First-principles data

HSE06 predicts that Ge5Te6 (R-3) has a formation energy of -0.03 eV/atom.
r2SCAN+rVV10 gives orthorhombic CaTiO3 (Pnma) a formation energy of -3.51 eV/atom. Experiment gives it a formation enthalpy of -1661 kJ/mol (298 K, Kubaschewski's thermochemical tables).
r2SCAN+rVV10 predicts that Bi3O2S3 (C2/m, monoclinic) has a formation energy of -0.84 eV/atom.
r2SCAN+rVV10 predicts that CdBi2 (Pnnm) has a formation energy of 0.08 eV/atom.
r2SCAN+rVV10 gives Bi4Te3Se3 (R3m, rhombohedral) a formation energy of -0.37 eV/atom.
HSE06 predicts that CaY2O4 (Cmce, orthorhombic) has a formation energy of -3.25 eV/atom.
r2SCAN+rVV10 gives MgGa2Se2S2 (R-3m) a formation energy of -1.04 eV/atom.
r2SCAN gives CuSb (P63/mmc) a formation energy of 0.04 eV/atom.
r2SCAN predicts that Hg4BeS5 (I-4, tetragonal) has a formation energy of -0.39 eV/atom.
r2SCAN+rVV10 predicts that CsInI2 (P2_1/c, monoclinic) has a formation energy of -1.12 eV/atom.
r2SCAN0 gives monoclinic Ba2BiTaO6 a formation energy of -2.75 eV/atom.
r2SCAN+rVV10 predicts that HgSnAs2 (I-42d) has a formation energy of -0.04 eV/atom.
HSE06 gives BaY2MgO5 (Immm, orthorhombic) a formation energy of -3.24 eV/atom.
r2SCAN predicts that Ba4SI3 (R-3m, rhombohedral) has a formation energy of -1.77 eV/atom.
r2SCAN+rVV10 predicts that hexagonal BaAl2O4 (P6_3, hexagonal) has a formation energy of -3.36 eV/atom. Experimentally, BaAl2O4 (hexagonal, P63) has a formation enthalpy of -2324.2 kJ/mol (298 K).
r2SCAN gives NaAg3O4 (P2/m, monoclinic) a formation energy of -0.45 eV/atom.
HSEsol gives tetragonal Y2Ge2O7 a formation energy of -2.81 eV/atom.
r2SCAN gives Zn4TeSe2S (I-42m, tetragonal) a formation energy of -0.79 eV/atom.
r2SCAN predicts that MnCr2Se4 (C2/m) has a formation energy of -0.87 eV/atom.
r2SCAN predicts that KTaOBr4 (C2) has a formation energy of -1.77 eV/atom.
r2SCAN+rVV10 predicts that Mg2CdZn2Se5 (Imm2, orthorhombic) has a formation energy of -1.04 eV/atom.
r2SCAN+D4 predicts that AsTeS2 (P1, triclinic) has a formation energy of -0.06 eV/atom.
rev-vdW-DF2 predicts that Ga2AlN3 (Imm2, orthorhombic) has a formation energy of -0.89 eV/atom.
r2SCAN gives BiInTe2 (R-3m, rhombohedral) a formation energy of -0.29 eV/atom.
r2SCAN gives Cr2Se3 (P-31c, trigonal) a formation energy of -0.83 eV/atom. Experimentally, Cr2Se3 (γ) has a formation enthalpy of -246.7 kJ/mol (298.15 K, from Gibbs energy at 453 K and calorimetric entropies, electrochemical cell).
r2SCAN+U predicts that ordered inverse spinel Mn2TiO4 has a formation energy of -2.59 eV/atom. Experimentally, it has a formation enthalpy of -1750 kJ/mol (tetragonal, 298 K).
r2SCAN+rVV10 predicts that Rb2Cd2Si2O7 (C2/c, monoclinic) has a formation energy of -2.30 eV/atom.
r2SCAN+rVV10 predicts that Sb5S8 (F-43m) has a formation energy of -0.18 eV/atom.
r2SCAN predicts that Co2MnSn (Fm-3m, cubic) has a formation energy of -0.13 eV/atom. Experiment gives Co2MnSn (Fm-3m) a formation enthalpy of -62.41 kJ/mol, or -0.1617 eV/atom (powder, 298 K, high-temperature direct synthesis calorimetry).
r2SCAN gives beta-MoGe2 a formation energy of -0.10 eV/atom.
r2SCAN predicts that Fe13Ir3 (P4/mmm) has a formation energy of -0.13 eV/atom.
r2SCAN+rVV10 predicts that CdSiAsP (Cc, monoclinic) has a formation energy of -0.23 eV/atom.